First-principles data

lead(II) metasilicate (PbSiO₃) in Pbcm, #57 by r2SCAN+rVV10 => computed band gap 3.21 eV
AlSbI₆ in C2/c, #15 by r2SCAN+rVV10 => volume per atom 44.6 Å³ per atom [measured: AlSbI6 (C2/m): volume = 43.04 Å³/atom (diffraction)]
NiCuPbF₆ in P2₁, #4 by r²SCAN => volume per atom 13.8 Å³ per atom
HfSe₂S₃ in P2₁/m, #11 by HSE06 => computed band gap 0.00 eV
IrYSb in Pnma, #62 by r²SCAN => E_form -1.01 eV atom⁻¹
tetragonal Co₃La₄O₁₀ by r2SCAN+U => E_form -2.71 eV atom⁻¹
TbCuZn in Imm2 by GGA-PBE => bulk modulus 73 GPa
CdSr₂Li in Fm3̄m, #225 by r²SCAN => E_form -0.17 eV atom⁻¹